{"formula": "Si", "case": "(110) surface, 3.8 Å film, hydrogen-capped", "xc": "hybrid DFT (HSE06)", "E_vac − E_CBM [eV]": 2.7}
{"formula": "Au", "case": "(111) film, about 12 Å thick", "xc": "DFT (LDA)", "vacuum work function [eV]": 5.6}
{"formula": "Y2SeTe2", "sg": "Amm2, No. 38", "xc": "DFT (LDA)", "a-axis length [Å]": 9.569, "length of lattice vector b [Å]": 4.508, "c [Å]": 7.800, "crystal density [g cm⁻³]": 5.053, "average nearest-neighbor distance [Å]": 2.883, "average distance from Se to its 3 nearest neighbors [Å]": 2.601}
{"formula": "NiAs-type TiAs", "case": "(11-20) surface, 7.2 Å film", "xc": "DFT (PBE)", "N(E) within ~0.4 eV of EF [states/eV per atom]": 0.760}
{"formula": "NaCl-type CeTe", "case": "(001) surface, 12.5 Å film", "xc": "DFT (PBEsol)", "magnetic moment [μB per atom]": 0.5}
{"formula": "W3Se5S", "case": "Br_Se center (site 2 of 3) in a sheet, 1 in 20", "xc": "DFT (PBEsol)", "remark": "doubtful", "M_tot per cell [Bohr magnetons]": 0.416, "largest atomic spin magnetic moment [Bohr magnetons]": 0.056}
{"formula": "MoSTe", "sg": "P3m1", "case": "Sb substituting for Te (site 3 of 4), 1 in 12", "xc": "DFT (LDA)", "remark": "doubtful", "M_tot per cell [Bohr magnetons]": 0.000, "largest atomic spin magnetic moment [Bohr magnetons]": 0.000}
{"formula": "ordered HfS1.25Se0.75", "sg": "Cm, No. 8", "xc": "vdW-DF-cx", "remark": "doubtful: it includes the strain energy of another functional's geometry", "E_form [eV per atom]": -1.6}
{"formula": "Fe5Pt3Ni4", "sg": "Pm, No. 6", "xc": "DFT (LDA)", "N(E) within ~0.4 eV of EF [states/eV per atom]": 1.175, "spin polarization around the Fermi energy [%]": -20.95, "largest atomic spin magnetic moment [Bohr magnetons]": 2.654}
{"formula": "PbS2", "sg": "I4/mcm, No. 140", "case": "(100) surface, 9.1 Å film", "xc": "DFT (PBEsol)", "γ_surf [J m-2]": 0.4}
{"formula": "Ge5SiN8", "sg": "I-4", "case": "neutral Ge vacancy (site 2 of 2), 28-atom cell", "xc": "DFT (PBE)", "M_tot per cell [Bohr magnetons]": 4, "largest atomic spin magnetic moment [Bohr magnetons]": 0.789}
{"formula": "TaP", "sg": "I4_1md, No. 109", "case": "(110) surface, 7.0 Å film", "xc": "DFT (PBEsol)", "γ_surf [J m-2]": 2.6}
{"formula": "theta-TaN", "sg": "P-6m2, No. 187", "case": "(11-20) surface, 7.3 Å film", "experiment": "TaN (phase not stated): work function 4.3 eV (film, approximate, gate metal)", "xc": "DFT (PBE)", "vacuum work function [eV]": 4.4}
{"formula": "SiC", "sg": "P3m1", "case": "P substituting for C (site 5 of 5), 1 in 20", "experiment": "undoped SiC (α, P63mc): band gap 3.03 eV (0 K, indirect)", "xc": "DFT (PBEsol)", "theoretical maximum gap around the Fermi energy [eV]": 1.438, "theoretical E_gap (HOMO-LUMO) [eV]": 0.000}
{"formula": "ordered MoS0.5Se1.5", "sg": "P-1, No. 2", "case": "neutral Mo_i center, 24-atom cell", "xc": "rev-vdW-DF2", "remark": "doubtful: the moment doesn't fit the electron count, so bands are partly filled on this k-mesh", "M_tot per cell [Bohr magnetons]": 3.727, "largest atomic spin magnetic moment [Bohr magnetons]": 2.187}
{"formula": "Al2SiO5", "sg": "Cmcm, No. 63", "case": "(001) surface, 4.5 Å film", "xc": "DFT (PBEsol)", "valence band maximum below the vacuum level [eV]": 5.3}
{"formula": "Mg2Cd2ZnHgO6", "sg": "Cm, No. 8", "xc": "DFT (r2SCAN)", "E_form [eV per atom]": -1.7}
{"formula": "cubic BaSnO3", "case": "Nb_Sn center, 1 in 7", "xc": "DFT (PBEsol)", "substitutional energy [eV]": -3.7}
{"formula": "ordered Sn0.25Si0.25Ge0.5", "sg": "R3m, No. 160", "case": "(11-20) surface, 8.2 Å film, hydrogen-capped", "xc": "DFT (PBE)", "theoretical Eg^dir [eV]": 1.220}
{"formula": "In3Al2P2As3", "sg": "R3m", "case": "(11-20) surface, 6.2 Å film", "xc": "hybrid DFT (HSE06)", "E_vac − E_CBM [eV]": 4.5}
{"formula": "ordered NbAs0.5P0.5", "sg": "Imm2, No. 44", "xc": "DFT (r2SCAN)", "remark": "doubtful: it includes the strain energy of another functional's geometry", "E_form [eV per atom]": -1.0}
{"formula": "Ta2WSi6", "sg": "C222, No. 21", "case": "(001) surface, 6.6 Å film", "xc": "DFT (PBEsol)", "vacuum work function [eV]": 4.1}
{"formula": "In2Al2N3P", "sg": "Pmm2, No. 25", "case": "Ge_N center (site 1 of 3), 8.33% Ge", "xc": "DFT (r2SCAN)", "N(E) within ~0.4 eV of EF [states/eV per atom]": 0.108}
{"formula": "Ti4AlSi3", "sg": "Pm, No. 6", "case": "Ga_Si center (site 2 of 3), 8.33% Ga", "xc": "DFT (r2SCAN)", "N(E) within ~0.4 eV of EF [states/eV per atom]": 0.509}
{"formula": "rock salt YS", "sg": "Fm-3m, No. 225", "xc": "LDA (VWN)", "N(E) within ~0.2 eV of EF [states/eV per atom]": 0.465, "average vF [10⁵ m/s]": 8.608}
{"formula": "Si6C5Ge", "sg": "Pmm2, No. 25", "case": "neutral V_C center (site 3 of 3), 48-atom cell", "xc": "DFT (r2SCAN)", "N(E) within ~0.4 eV of EF [states/eV per atom]": 0.061}
{"formula": "Ti2N2O", "sg": "Cmc2_1, No. 36", "xc": "DFT (LDA)", "remark": "doubtful: it includes the strain energy of another functional's geometry", "E_form [eV per atom]": -2.1}
{"formula": "monoclinic Nb6C5", "case": "(110) surface, 4.5 Å film", "xc": "DFT (PBE)", "vacuum work function [eV]": 3.3}
{"formula": "α-cristobalite SiO2", "sg": "P4_32_12, No. 96", "case": "(001) surface, 15.5 Å film", "experiment": "SiO2 (phase not stated): mean surface energy 0.287 J/m²", "xc": "DFT (PBEsol)", "remark": "doubtful: it includes the strain energy of another functional's geometry", "γ_surf [J m-2]": 2.1}
{"formula": "Nb3CN2", "sg": "C2/m, No. 12", "xc": "PET-OMat-S (machine-learned potential)", "V/N [Å³ per atom]": 11}
{"formula": "VOCl", "sg": "Pmmn, No. 59", "experiment": "ordered moment 1.3 μB (for V, roughly, at 2 K, by neutron diffraction, on a powder)", "xc": "PBE+D3(BJ)", "N(E) within ~0.2 eV of EF [states/eV per atom]": 0.751, "spin polarization around the Fermi energy [%]": 100, "largest atomic spin magnetic moment [Bohr magnetons]": 1.877}
{"formula": "Ag2O", "sg": "Cmme", "case": "Pb substituting for Ag (site 1 of 2), under +1.6% of biaxial strain in the (110) plane, 1 in 16", "xc": "optB88-vdW", "remark": "doubtful: it includes the strain energy of another functional's geometry", "substitutional energy [eV]": -0.5}